{"compound": "Cl4 Ga1 Li1", "space_group": "#82", "method": "r²SCAN", "remark": "doubtful: it relaxed to a cell whose proportions differ from the given one's by over 8%", "calculated minimum vertical band gap [eV]": 5.435}
{"compound": "Ag2 Cu1 Pt3", "space_group": "#164", "method": "PET-MAD-S 1.6 (machine-learned potential)", "modulus of rigidity (Hill average) [GPa]": 53.97, "Hill Young's modulus EH [GPa]": 146.4, "single-crystal elastic constant C11 [GPa]": 300.9, "single-crystal elastic constant C12 [GPa]": 131.2, "single-crystal elastic constant C13 [GPa]": 109.2, "single-crystal elastic constant C33 [GPa]": 244.3}
{"compound": "B1 Ga4 P4 Sb1", "space_group": "#160", "system": "at p = 6 GPa", "method": "GGA-PBEsol", "D(E) averaged from about 0.2 eV below to about 0.2 eV above EF [states/eV per atom]": 0.121}
{"compound": "GaBP2", "space_group": "P3m1", "system": "+1.5% biaxial strain in the (0001) plane", "method": "HSE", "out-of-plane strain ε⊥ for the (0001) orientation [%]": -0.388}
{"compound": "Al4SnSb", "space_group": "P4/mmm", "method": "HSE", "formation enthalpy [eV atom⁻¹]": 0.23}
{"compound": "MoO3-II", "space_group": "#11", "system": "+1.5% [001] uniaxial strain", "method": "optB88-vdW", "remark": "without LO-TO splitting", "maximum zone-center phonon frequency (no LO-TO splitting) [cm⁻¹]": 996, "lab value": "unstrained MoO3 (orthorhombic alpha, Pnma): highest zone-centre phonon = 994 cm⁻¹ (powder, micro-Raman)"}
{"compound": "Na2TlInBr4", "space_group": "P2/m", "system": "+3% uniaxial strain along [100], other dimensions held", "method": "HSE06+BSE", "refractive index n at 589 nm with electron-hole interaction": 2.289}
{"compound": "Ag1 La1 Mg4", "space_group": "#123", "method": "AM05", "formation enthalpy [eV atom⁻¹]": -0.11}